1. Ba2La2Ga9Al3Th2N18 in P1: PBEsol net magnetization 0.0 Bohr magnetons per atom
2. MgZnBr₄ in Cmcm: r²SCAN shear modulus 14 GPa, Young's modulus 35 GPa
3. half-Heusler LuNiSb in F4̄3m: strained cells' levels (r2SCAN, without spin-orbit coupling) valence-band deformation potential 2.7 eV
4. LaPdBi in F4̄3m, temperature: 300, bands: hse06, carriers: holes, doping: 19: AMSET without the carriers' screening of phonons (r2SCAN's bands fitted to HSE06's, with spin-orbit coupling) p-type Seebeck coefficient S (10¹⁹ cm⁻³, 300 K, AMSET) 192 uV/K, p-type PF_max (AMSET, 300 K) 29.7 μW/(cm K²), (S²σ)_max for hole doping along the highest-PF axis (AMSET, T = 300 K) 29.7 μW/(cm K²), thermoelectric power factor (PF) anisotropy ratio, best/worst axis, with hole doping optimized for the best axis (AMSET, T = 300 K) 1.0, peak p-type ZT at 300 K with an assumed lattice thermal conductivity 0.61
5. LiPd₂Al₄ in R3̄m: r²SCAN reflectivity difference ΔR between polarisations at λ = 800 nm 1 points
6. ScInSe₂ in R3̄m: r2SCAN+rVV10, without spin-orbit coupling, at 300 K conduction-band density of states effective mass 2.63 m_0, hole density-of-states effective mass 0.26 m_0
7. TaBeB in I4̄m2: r²SCAN signed spin polarisation of the current (majority +, minority −) 0.00 %, minimum plasma frequency over all directions 2.58 eV, maximum directional plasma frequency ω_p,max 2.88 eV, ρ × λ 42.6 10⁻¹⁶ Ω m², ρ_0λ along the optimal transport axis 39.6 10⁻¹⁶ Ω m², ρλ along the worst axis 50.2 10⁻¹⁶ Ω m²
8. Pd₂AgHg in I4/mmm: PBEsol formation enthalpy -0.2 eV atom⁻¹
9. K₆O₂Se in P3̄1m: r2SCAN+rVV10 volume 31 Å³/atom
10. Se₂O₅ in P2₁/c: r2SCAN+D4 volume 15 Å³/atom; vs experiment: volume 15.85 Å³/atom (diffraction)
11. Ga₂Ti₃V₂O₁₂ in C2/m: r2SCAN+U net magnetization 0.0 Bohr magnetons per atom
12. Ag₅InSn in C2/c, (201) slab: r²SCAN E_surf 0.8 J/m2